## tetragonal magnesium cobalt hydride, neutral hydrogen vacancy (VH) (site 2 of 2), periodic cell with 32 atoms
r²SCAN+SOC results
net spin moment of the cell: 0.999 μB
largest spin moment on one atom: 0.508 μB
largest orbital moment on one atom, in size: 0.035 μB

## NiTa₂F₁₂ (space group P1̄), two-dimensional crystal, 2-layer
r2SCAN results
net moment: 0.13 μB per atom

## Li₄Sr₃Ge₂N₆ (space group C2/m)
HSE06 results
calculated widest gap near the Fermi level: 3.442 eV
calculated gap between filled and empty levels: 3.442 eV

## K₃RbCu₂Au₂Cl₄Br₈ (space group P4̄m2)
HSE06 results
energy of formation: -1.05 eV per atom

## CuSbF₆ (copper(I) hexafluoroantimonate) (space group P3̄1c), cadmium-on-copper substitution (CdCu), 1 of 6 replaced
SOGGA results
density of states within about 0.4 eV of the Fermi level: 0.201 states/eV per atom

## NaPdTl₂F₆ (space group I4/mmm), neutral native fluorine interstitial (Fᵢ), periodic cell with 30 atoms
HSE06 results
density of states within about 0.4 eV of the Fermi level: 0.179 states/eV per atom

## Fe2IrAl3 (space group P4/mmm), (110) surface, 4.1 Å film
r2SCAN results
work function: 4.61 eV

## Cu5Al2Si (space group I4/mmm), (100) surface, 3.8 Å film
r²SCAN+D4 results
surface energy: 1.65 J/m²

## TiSb (space group P213)
HSE12s results
volume: 19.2 Å³ per atom
lab value: TiSb (P63/mmc): volume = 22.91 Å³/atom (diffraction)

## Hg₄Po₃Te (space group Pm3̄m)
HSE06 results
density of states within about 0.4 eV of the Fermi level: 0.462 states/eV per atom
energy of mixing from HgPo and HgTe in the Fm-3m structure: 3.754 meV/atom

## hexagonal lanthanum oxide(101̄1) surface, thickness t = 11.8 Å
r²SCAN+D3(BJ)-ATM+SOC results
remark: doubtful: it includes the strain energy of another functional's geometry
surface energy: 1.50 J/m²

## Ge₃Se₄(110) surface (space group C2/m), thickness t = 3.6 Å
LDA results
work function: 4.72 eV

## Cu3N (space group Pm-3m), Cr substituting for Cu, 8.33% Cr
SCAN results
remark: doubtful: differences from other cells or methods may come from unequal k-meshes, smearings or other settings
largest spin moment on one atom: 3.945 μB

## NbMo₂Pt(110) surface (space group Ama2), thickness t = 4.1 Å
HSE06 results
remark: doubtful: it includes the strain energy of another functional's geometry
surface energy: 2.71 J/m²

## TaMn(110) surface (space group Pm3̄m), thickness t = 6.4 Å
LDA results
density of states within about 0.2 eV of the Fermi level: 1.135 states/eV per atom
spin polarisation near the Fermi level: -31.00 %
largest spin moment on one atom: 1.121 μB

## Mg₂RuGa(101̄0) surface (space group P6₃/mmc), thickness t = 3.7 Å
PBEsol results
density of states within about 0.2 eV of the Fermi level: 0.411 states/eV per atom

## In₆Ga₂Te₃Se₃S₂ (space group Cm)
rev-vdW-DF2 results
volume: 30.2 Å³ per atom

## CdHgSTe (space group I212121), Ga substituting for Hg, 1 in 8
r²SCAN+SOC results
remark: doubtful: it includes the strain energy of another functional's geometry
substitution energy: -0.12 eV

## YAuSi (space group P6₃mc), neutral yttrium vacancy (VY), 24-atom supercell, elemental reference states
PBEsol results
defect formation energy: 3.98 eV

## PdPS (space group Pbcn), sheet, 2 layers
HSE06+D3 results
calculated smallest direct gap: 2.285 eV
lab value: bulk PdPS (Pbcn): band gap = 1.45 eV

## Sr₃Mg₄La (space group P4/mmm), calcium-on-strontium substitution (CaSr) (8-fold site), 1 of 12 replaced
PET-OMAD-S (machine-learned potential) results
substitution energy: -0.05 eV

## Ga₂AlP₂Sb (space group Imm2)
r²SCAN+SOC results
remark: doubtful: it includes the strain energy of another functional's geometry
energy of formation: -0.42 eV per atom

## Sc₄InAlN₆ (space group Pmm2), carbon-on-nitrogen substitution (CN) (site 1 of 6), 1 of 24 replaced
r2SCAN results
calculated gap between filled and empty levels: 0.118 eV

## Sc₄Co₃Zn (space group P4/mmm), indium-on-zinc substitution (InZn), 1 of 4 replaced
SOGGA results
density of states within about 0.4 eV of the Fermi level: 0.614 states/eV per atom
spin polarisation near the Fermi level: 6.94 %
net spin moment of the cell: 3.092 μB
largest spin moment on one atom: 0.568 μB

## KTaN₂(110) surface (space group I4̄2d), thickness t = 4.1 Å
r²SCAN+rVV10 results
surface energy: 1.90 J/m²

## Ce2O2S (space group P-3m1), (11-20) surface, 3.9 Å film
PBEsol+SOC results
surface energy: 1.02 J/m²

## BaMoO₄ (barium molybdate) (space group C2/c), iridium-on-molybdenum substitution (IrMo), 1 of 4 replaced
DD-r²SCANH results
calculated gap between filled and empty levels: 3.160 eV
net spin moment of the cell: 1 μB
largest spin moment on one atom: 0.487 μB

## MoAg₃S₄ (space group Fmm2)
SevenNet-0 (machine-learned potential) results
volume: 23.6 Å³ per atom

## chalcostibite copper antimony disulfide (space group Pnma), gallium-on-antimony substitution (GaSb), 1 of 8 replaced
B3PW91 results
calculated widest gap near the Fermi level: 1.931 eV
calculated gap between filled and empty levels: 1.931 eV
lab value: undoped CuSbS2 (Pnma): band gap = 1.5 eV (approximate)

## WMo₂Ge₆ (space group Immm)
r²SCAN+SOC results
density of states within about 0.2 eV of the Fermi level: 0.175 states/eV per atom

## Ba₃Mo₂O₉ (space group R3̄c)
PET-OMAD-S (machine-learned potential) results
bulk modulus: 75 GPa

## In4HgTe3 (space group P2/c), (110) surface, 11.1 Å film
r2SCAN results
density of states within about 0.2 eV of the Fermi level: 0.260 states/eV per atom